First-principles data

Within SevenNet-l3i5 (machine-learned potential), RuCo (Pm) (under biaxial strain of +1.5% in the (001) plane) is found to have a volume per atom of 12.6 Å3/atom.
Sn₂AsBr (Amm2) (at 2 GPa) was studied in DFT (LDA), where its volume per atom equals 24.4 Å3/atom.
Within DFT-PBE, La₂Sb (I4/mmm) (under biaxial strain of -2% in the (001) plane) is found to have a volume per atom of 32.0 Å3/atom. As measured, unstrained La2Sb (I4/mmm) has a volume of 32.32 Å³/atom (diffraction).
ordered Ge₀.₅Si₀.₅O₂ (Cmmm) was studied in DFT (LDA), where its volume per atom equals 8.4 Å3/atom.
W₃Ta₃PtAg (Pmmm) was studied in DFT-r2SCAN, where its volume per atom equals 16.6 Å3/atom.
Within PET-OMat-S+D3(BJ) (machine-learned potential), CsRbPb₂I₆ (P4/mmm) is found to have a volume per atom of 49.7 Å3/atom.
Within Stillinger-Weber (force field), ordered Zn₀.₅Hg₀.₅Se (P-4m2) is found to have a volume per atom of 25.3 Å3/atom.
ordered Ga₀.₂Al₀.₈P (Cm) (under biaxial strain of +1% in the (001) plane) was studied in GFN1-xTB (tight binding), where its volume per atom equals 21.9 Å3/atom.
ordered Sc₀.₇₅Al₀.₂₅N (R-3m) was studied in DFT-r2SCAN, where its volume per atom equals 10.6 Å3/atom.
Within MACE-MPA-0+D3(BJ) (machine-learned potential), SnGeF8 (C2/m) (+1% uniaxial strain along [010]) is found to have a volume per atom of 13.9 Å3/atom.
PtPdNi₂Si₄ (Pm) was studied in revPBE, where its volume per atom equals 14.0 Å3/atom.
Within EAM (force field), Co5Cu3 (P-6m2) (-1.2% biaxial strain in the (0001) plane) is found to have a volume per atom of 11.2 Å3/atom.